Calculated properties

When GeMg6O8 (#225) (+0.8% isotropic strain within the (001) plane) is calculated with BLYP, the computed direct gap E_g,dir is 4.567 eV. We ran DFT (LDA) on F6Mg2Sn (#189) (under uniaxial strain of +1% in the [0001] direction) and found that its computed direct gap E_g,dir is 4.013 eV. When Cs2SiF6 (Fm-3m) (-2% biaxial strain in the (111) plane) is calculated with hybrid DFT (HSE06), the computed direct gap E_g,dir is 9.194 eV, the E(ε) − E(0) is 1.345 meV per atom and the avg. in-plane stress (+ = tension) is -0.550 GPa. When BaS4Se2Ta2 (#8) (under 2 GPa) is calculated with DFT-PBEsol, the computed direct gap E_g,dir is 0.835 eV. We ran HSE06+D3 on Kr (R-3m) and found that its computed direct gap E_g,dir is 8.647 eV and its energy with respect to the hexagonal close-packed structure is -0.40 meV per atom. In experiments on Kr (Fm-3m), the band gap is 11.6 eV (exciton series limit in absorption and reflection). When AcBiCd2O6 (#146) is calculated with HSEsol, the computed direct gap E_g,dir is 2.311 eV and the hole eff. mass (directional harmonic avg.) is 2.635 m_0. We ran hybrid DFT (HSE06) on Br6K2Sn (#225) (in the K2SnCl6 lattice) and found that its computed direct gap E_g,dir is 1.835 eV. When a sheet of GaB3N2P2 (-2% uniaxial strain in its plane, at right angles to a shortest lattice vector) is calculated with HSEsol (remark: doubtful: the cell may not be fully relaxed), the computed direct gap E_g,dir is 3.114 eV. We ran HSE06@PBE on GeSi13 (#8) (under 1.5 GPa) and found that its computed direct gap E_g,dir is 1.283 eV. We ran hybrid DFT (HSE06) on ordered Si0.2Ge0.8 (#166) and found that its computed direct gap E_g,dir is 0.956 eV. When Si0.2Ge0.8 (hexagonal (lonsdaleite, 2H) random alloy, P63/mmc) is measured, the band gap is 0.57 eV (nanostructure, 4 K, photoluminescence). We ran hybrid DFT (HSE06) on TiBi2RuO6 (R3) and found that its computed direct gap E_g,dir is 2.133 eV and its hole eff. mass (directional harmonic avg.) is 1.855 m_0. We ran rVV10 on dolomite C2CaMgO6 (#148) and found that its computed direct gap E_g,dir is 5.418 eV. When B3 AlAs (biaxially strained by -3% in the (001) plane, cell otherwise fixed) is calculated with GW (G₀W₀@PBE), the computed direct gap E_g,dir is 3.170 eV. When unstrained AlAs (F-43m) is measured, the smallest direct gap is 3.13 eV. We ran DD-PBE0 on MgSe3Sr2 (#164) (in the Sr2MgS3 lattice) and found that its computed direct gap E_g,dir is 3.785 eV. When Ba2BrGaO3 (#129) is calculated with hybrid DFT (HSE06), the computed direct gap E_g,dir is 3.564 eV and the hole eff. mass (directional harmonic avg.) is 1.768 m_0. We ran rVV10 on C2H6N4Se2 (P21/c) (+1.5% biaxial strain in the (001) plane, other dimensions held) and found that its computed direct gap E_g,dir is 1.147 eV.